Simulation summary

Bi2Sn3Se6 (bismuth tin selenide) in C2/m, monoclinic
functional: r²SCAN+rVV10
crystal density: 6.53 g/cc
cohesive energy: 3.30 eV per atom
experiment: Bi2Sn3Se6 (cubic, Fm-3m): density 6.5578 g/cm³ (calculated from X-ray cell)

CsU2Se6 (cesium uranium selenide) in Immm, orthorhombic
functional: r²SCAN+rVV10
remark: the magnetic order is undecided
maximum on-site magnetic moment: 2.01 μB
magnetization: 0.18 T
magnitude of the spin polarisation of the Fermi-level density of states: 37 %
magnetic energy difference ΔE = E_other − EFM (lowest-energy other order): 0.0 meV per magnetic atom

CaBrCl in Pca21, orthorhombic
functional: r²SCAN+rVV10, at 0 K, by one route
spontaneous polarisation: 21.6 μC/cm²

ZnSiO3 in R-3c
functional: HSE
calculated direct band gap: 5.84 eV
crystal density: 5.64 g/cc
energy above the lowest-energy combination of other phases: 265 meV per atom
experiment: ZnSiO3 (ilmenite, R-3): density 5.253 g/cm³ (X-ray density, powder X-ray diffraction)

YZn2 in Imma
functional: r²SCAN+rVV10
net magnetic moment μ: 0.00 μB per atom

LuTl intermetallic in Pm-3m, cubic
functional: GGA-PBEsol
logarithmically averaged phonon energy ħω_log: 7.0 meV
λL (clean limit): 45 nm
clean-limit coherence length: 1771 nm
λ⟨ω²⟩: 33 meV²

Mg2PtGa in P63/mmc
functional: r²SCAN
hyperbolic bandwidth: 0.10 eV
chroma C*: 4
L* colour parameter: 78
red–green coordinate a*: -3
CIE b*: 2
smallest principal value of ħω_p: 2.94 eV

NaSnF3 (sodium tin fluoride) in R3c, rhombohedral
functional: GGA-PBEsol
crystal density: 3.93 g/cc

HgInAlTe4 in I-4
functional: r²SCAN
net magnetic moment μ: 0.00 μB per atom

BaGe7P12 in R-3, rhombohedral
functional: Boltzmann equation in r²SCAN
r²SCAN-calculated mean κph at 300 K: 3.71 W/(m K)

Ba2K2TeS4 in C2/m, monoclinic
functional: r²SCAN
E_f: -1.49 eV per atom

RbSnF3 (rubidium tin fluoride) in P21/m, monoclinic
functional: HSE
calculated direct band gap: 4.75 eV

Nb3Ag2TeS6 in Amm2, orthorhombic
functional: r²SCAN
E_f: -0.97 eV per atom

LiPdCuGe in F-43m
functional: r²SCAN
atomic volume: 13.1 Å³/atom

K3NbO4 in Pmn21
functional: r²SCAN
high-frequency relative permittivity: 2.42
lowest zone-center optical phonon frequency: 54 cm^-1
highest zone-centre vibrational frequency including the LO shift: 815 cm^-1
mean polar phonon frequency: 176 cm^-1

Cs2NaAlSb2 in Ibam
functional: r²SCAN
calculated direct band gap: 1.63 eV

S4Cl in Imm2, orthorhombic
functional: r²SCAN+rVV10
electric field gradient Vzz at the Cl site: 48.64 10²¹ V/m²
asymmetry parameter of the electric field gradient at the chlorine site: 0.04
NQR frequency ν(³⁵Cl): 48.06 MHz
³⁵Cl nuclear quadrupole coupling constant: 96.09 MHz

Th3Ru in C2/m
functional: r²SCAN
hyperbolic bandwidth: 0.00 eV
chroma C*: 3
L* colour parameter: 86
red–green coordinate a*: 1
CIE b*: 3
smallest principal value of ħω_p: 3.18 eV

NaAuO2 (sodium gold oxide) in C2/m, monoclinic, temperature: 300
functional: r²SCAN
4ph scattering rate Γ_4ph normalised by the total rate for heat-carrying modes at 300 K (BTE with r2SCAN force constants): 12 %
Λ at κ_cum/κL = 0.5 (r2SCAN phonon BTE, 300 K): 42.4 nm

Ti3KO5N in Cmcm, orthorhombic
functional: r²SCAN+rVV10
static dielectric constant κ: 30.5

TiO4Se in P-1, triclinic
functional: r²SCAN
atomic volume: 13.4 Å³/atom

ScHTe in P-6m2, hexagonal
functional: r²SCAN, fully quasi-harmonic
fully quasi-harmonic mean linear thermal expansivity at T = 300 K computed with r2SCAN: 15.8 ppm/K

CaNaIBr2 in Cmcm, orthorhombic
functional: DD-RSH-CAM with spin-orbit coupling
calculated VBM–CBM gap: 5.81 eV

SrMgCd2 intermetallic in Cmcm, orthorhombic, wavelength: 300, thickness: 10
functional: PBE, from the optical spectrum
ħω_p (Drude): 4.24 eV

InI (indium iodide) in Cmcm, orthorhombic
functional: optB86b-vdW
atomic volume: 36.5 Å³/atom
experiment: volume 37.20 Å³/atom (diffraction)

LiTi2B2H2 in R-3m
functional: GGA-PBEsol
calculated VBM–CBM gap: 0.00 eV

CuBSe2 in P-4m2
functional: HSE
net magnetic moment μ: 0.00 μB per atom

CuThAsO in P4/nmm, tetragonal
functional: r²SCAN with spin-orbit coupling
E_inv (r2SCAN, negative for inverted bands): -0.16 eV

Bi3Te2Cl10 in P-1
functional: r²SCAN+rVV10
calculated VBM–CBM gap: 1.37 eV

LiMn2O6H3 in Cm, monoclinic
functional: r²SCAN+rVV10
calculated VBM–CBM gap: 2.71 eV

Ca2P (calcium phosphide) in R-3m, rhombohedral
functional: r²SCAN+rVV10
net magnetic moment μ: 0.00 μB per atom

RbLuF4 (rubidium lutetium fluoride) in Cmcm, orthorhombic
functional: HSE06, on the structure from r²SCAN, of the electrons alone, at long wavelengths
refractive index n (HSE06): 1.383
birefringence at the HSE06 level: 0.008